Simulation summary

Formula, Space group, Case, Theory, Remark, Result, experiment
GeSiC2, P-6m2, -, HSE06, -, theoretical band gap 2.31 eV, -
ordered In0.8Ga0.2As, Cm, "neutral vacant In site (site 3 of 4), supercell of 30 atoms", WC, -, theoretical gap between filled and empty levels 0.000 eV, -
Ga3Al2P5, Cm, "S substituting for P (site 4 of 5), 1 in 15", PBEsol, doubtful: it includes the strain energy of another functional's geometry, substitution energy 0.35 eV, -
Ni2Pd, P-3m1, -, MACE-MPA-0 (machine-learned potential), -, bulk modulus 189 GPa, -
SnSi2CGe2, Imm2, -, LDA, -, formation energy 0.19 eV/atom, -
NaRbClI, P4mm, "(110) surface, 6.5 Å thick film", HSE06@PBE, -, ionization potential 6.62 eV, -
B2 FeCo, Pm-3m, "(110) surface, 12.1 Å thick film", PBE, -, surface energy 2.30 J/m2, -
ordered GaTe0.5Se0.5, R3m, "two-dimensional (2D) nanosheet, 3-layer slab", HSE06@PBE, -, theoretical band gap 1.15 eV, "GaTe0.5Se0.5 (alloy, monoclinic, C2/m): band gap = 1.8 eV (nanostructure, photoluminescence)"
MoW2S4Se2, -, two-dimensional (2D) nanosheet, PBEsol, -, hole mass (harmonic mean over directions) 0.484 m_e, -
SiO2, Cc, "(010) surface, 4.4 Å film", PBEsol, -, ionization potential 8.31 eV, SiO2 (amorphous): ionisation energy = 9.4 eV
CoFe2, Fmmm, "(010) surface, 7.9 Å thick film", PBEsol, -, work function 5.00 eV, -
HfTiN2, P4/mmm, "(110) surface, 4.4 Å film", LDA, "doubtful: the k-mesh, or the interpolation on it, may be too coarse", density of states within about 0.2 eV of the Fermi level 0.545 states/eV per atom, -
Ni3Cu3Sn2, P-6m2, -, PBE, -, density of states within about 0.4 eV of the Fermi level 0.530 states/eV per atom, -
GaIn3Sb3N, Pm, -, PBEsol, -, density of states within about 0.4 eV of the Fermi level 0.199 states/eV per atom; energy of mixing from In3GaN4 and In3GaSb4 in the Pm structure 152.2 meV/atom, -
ordered Ge1.5Si1.5N4, C2, "Ga incorporated on the Ge sublattice (site 2 of 2), site fraction 1/6", LDA, -, lattice constant a 9.303 Å; lattice constant b 6.641 Å; lattice constant c 6.541 Å; mean distance from the doped site to its 4 nearest neighbours 1.877 Å; change in volume per atom 0.736 %, -
MnFe, P4/mmm, "(101) surface, 9.9 Å film", WC, doubtful, work function 4.99 eV, -
Ti2ZrHfO8, Pmmm, -, LDA, doubtful: it includes the strain energy of another functional's geometry, energy of mixing from HfTiO4 and ZrTiO4 in the Pmmm structure -0.337 meV/atom, -
Cd2Cu3Co3N2, P-4m2, -, MACE-MPA-0 (machine-learned potential), -, shear modulus (Hill average) 45.94 GPa; Young's modulus (Hill average) 124.2 GPa; elastic constant C11 204.2 GPa; elastic constant C12 114.4 GPa; elastic constant C13 113.3 GPa; elastic constant C33 168.5 GPa, -
ordered Hf0.5Zr0.5N, P-6m2, "(11-20) surface, 4.7 Å thick film", PBE, doubtful: it includes the strain energy of another functional's geometry, surface energy 2.57 J/m2, -
WTaS2Se2, P-6m2, "neutral vacant W site, pure-element reservoirs, 24-atom supercell", MACE-MPA-0 (machine-learned potential), doubtful: it includes the strain energy of another functional's geometry, formation energy 3.91 eV, -
ordered PbS0.5Se0.5, R-3m, "(11-20) surface, 8.6 Å thick film", r²SCAN, -, theoretical smallest direct gap 1.624 eV, "bulk PbS0.5Se0.5 (alloy, Fm-3m): band gap = 0.33 eV (300 K)"
ordered ZnS0.8Se0.2, I-4, "Ga incorporated on the Zn sublattice (next to 4 S), site fraction 1/15", vdW-DF-cx, doubtful: it includes the strain energy of another functional's geometry, substitution energy 1.50 eV, -
ZnSnS2, R3m, "two-dimensional (2D) nanosheet, 1-layer", LDA, -, electron effective mass 0.53 m_e, -
Ge2SnN4, R3m, -, r²SCAN, -, mean electronic relative permittivity 6.921; long-wavelength refractive index (mean over directions) 2.631, -